DFT results

At the PBEsol level, Al₃Ga₃N₄P₂ (Cm, monoclinic) (-3.6% biaxial strain in the (001) plane) shows a lattice constant a of 11.83 Å, a lattice constant b of 3.243 Å, a lattice constant c of 8.371 Å, a density of 4.379 g/cm³, a mean distance to the nearest neighbour of 1.972 Å and a shortest distance from Al to its first shell of neighbours of 1.877 Å.
According to PBEsol, Cu₂GaInO₄ (P3̄m1, trigonal) (remark: doubtful) has a static dielectric constant of 10.1.
At the PBEsol level, As₂Ga₃N (P3m1, trigonal) shows a volume of 18.8 Å³ per atom.
According to r2SCAN, CdCr₂O₆Y (Pm, monoclinic) has a largest spin moment on one atom of 2.710 μB.
According to GW (G0W0 from PBE), CdZnSSe (P3m1) (at 4 GPa) has a calculated smallest direct gap of 1.570 eV. In experiments on Cd0.5Zn0.5S0.5Se0.5 (wurtzite, P63mc), the band gap is 2.43 eV (film, 300 K, optical transmission).
According to r2SCAN, CaCu5-type Cu₅Sr (+1.5% biaxial strain in the (0001) plane) has a lattice constant a of 5.322 Å, a lattice constant c of 3.921 Å, a density of 6.997 g/cm³, a mean distance to the nearest neighbour of 2.588 Å, a shortest distance from Cu to its first shell of neighbours of 2.491 Å and a longest distance from Cu to its first shell of neighbours of 2.661 Å. When unstrained Cu5Sr (P6/mmm) is measured, a = 5.261, c = 4.058 Å (diffraction).
According to WC, a freestanding sheet of CdI₂ has an electron affinity of 4.01 eV.
According to HSE06, Bi₂CaMg₂ (P3̄m1, trigonal) has a calculated smallest direct gap of 1.061 eV.
According to PET-OMat-S (machine-learned potential), C₃NbTaTi (P3̄m1, trigonal) (P-3m1 order with 0% unlike pairs) has a formation energy of -0.70 eV per atom.
According to PBEsol, InTeTl (Pnma, orthorhombic) (on the lattice of AgTlTe) has a lowest optical phonon at the zone centre (negative if imaginary) of -27.88 cm⁻¹.
According to TPSS, ordered Ta₀.₅Nb₀.₅O₂ (Pmmm, orthorhombic) has a density of states within about 0.4 eV of the Fermi level of 0.414 states/eV per atom.
According to PBEsol, Ca₃Pb (Pm3̄m, cubic) (-1.6% uniaxial strain along [001]) has a mean Fermi velocity of 2.565 10⁵ m/s, an energy relative to the unstrained cell of 0.984 meV/atom and a uniaxial stress, positive in tension of -0.686 GPa.